Computed values

Formula	Space group	System	measured	Theory	Remark	Result
cubic In2PdRh	Fm-3m	-	-	LDA	-	bulk modulus K 172 GPa
rhombohedral ordered BaS0.5Se0.5	R3m	-	-	PBEsol	-	calculated band gap 2.0 eV
tetragonal ordered ZnS0.5Se0.25Te0.25	I-4	-	-	LDA	-	Debye temperature derived from elastic moduli 301.1 K
tetragonal Br5Rb4Tl	I4	-	-	PBEsol	doubtful	directionally averaged hole effective mass (harmonic mean) 1.099 m_e
tetragonal In3NaP2Te2	P-4m2	under biaxial strain of -2% in the (001) plane	-	PBEsol	without LO-TO splitting	highest optical phonon frequency at Γ 316 cm-1
CaSiO3	Imma	-	CaSiO3 (P-1): volume 12.18 Å³/atom (diffraction)	r2SCAN	-	mean atomic volume 9 Å^3/atom
tetragonal GeIn2Te	I-42d	-	-	HISS+SOC	-	mean atomic volume 32 Å^3/atom
wurtzite CdO	-	uniaxially strained by +1% along [1-100]	-	r2SCAN	-	min. optical phonon freq. at Γ (imag. as negative) 58.80 cm-1